Simulation summary

Crystal & Symmetry & System & Method & Result & experiment \\
\hline
Cu & Fm-3m & - & GGA-PBEsol & cell volume per atom 11.3 Å3/atom & volume 11.58 Å³/atom (diffraction) \\
lead(II) oxide & - & 2D sheet & GGA-PBE & CBM depth below vacuum 1.94 eV & - \\
β-gallium(II) sulfide & - & - & HSE06@PBE & calculated smallest direct gap 2.548 eV & smallest direct gap 2.83 eV (single crystal, 298 K, E0 reflection peak at zone centre, possibly excitonic, same for both polarizations) \\
B2 MgSc & Pm$\bar{3}$m & uniaxial strain ε = +1.6% along [110] & GGA-PBEsol & cell volume per atom 22.7 Å3/atom & - \\